| Crystal | Symmetry | System | Theory | Calculated smallest direct gap [eV] | lab value |
|---|---|---|---|---|---|
| TlPbGeO3F | P-6m2 | - | HSE06 | 3.854 | - |
| CsClF6 | R-3m, No. 166 | - | r2SCAN | 3.552 | - |
| CoAlCl6 | C2/m | - | HSE06 | 3.495 | - |
| orthorhombic-I hafnia | - | - | DD-r2SCANH | 6.768 | HfO2 (phase not stated): smallest direct gap = 5.9 eV |
| B7N4P3 | I-4m2 | - | PBEsol | 0.489 | - |
| CuAg3Si2Se6 | P1 | at 2 GPa | HSE06 | 1.043 | - |
| LaBi2O4Cl | P4/mmm, No. 123 | (001) in-plane biaxial strain of +1% | AM05 | 1.509 | unstrained LaBi2O4Cl (P21/c): band gap = 2.79 eV (powder, optical absorption edge) |
| zirconium titanate (ZrTiO4) | I41md, No. 109 | at 9 GPa | HSE06 | 4.229 | ZrTiO4 (alloy, Pbcn) at ambient pressure: band gap = 3.65 eV (diffuse reflectance at room temperature) |
| Mg4Zn4Se7Te | P3m1, No. 156 | - | HSE06 | 1.615 | - |
| Pb4CdS4Te | I4/m | - | TASK | 1.989 | - |
| Ga2Sc3N5 | C2/m | +1% biaxial strain in the (010) plane | HSE06 | 2.707 | - |
| Ag3TiF7 | Cm, No. 8 | - | HSE06 | 3.192 | - |